magnesioferrite (MgFe2O4): calculated and measured properties

Lattice constant a: calculated: PBE+U 8.537 Å | measured: 8.38 Å
Formation energy: calculated: r2SCAN meta-GGA -2.002 eV/atom; HSE06 hybrid DFT -2.048 eV/atom; PBE+U -2.116 eV/atom; r2SCAN+U -2.067 eV/atom | measured: -341.4 kcal/mol, or -2.115 eV/atom (formation enthalpy, 298 K); -1428 kJ/mol, or -2.114 eV/atom (formation enthalpy, α, cubic); -1441.5 kJ/mol, or -2.1343 eV/atom (formation enthalpy, magnesioferrite, 298.15 K)
Volume: calculated: r2SCAN+U 10.84 Å³/atom; PBE+U 11.11 Å³/atom; r2SCAN meta-GGA 10.75 Å³/atom; HSE06 hybrid DFT 10.77 Å³/atom | measured: 10.43 Å³/atom (diffraction)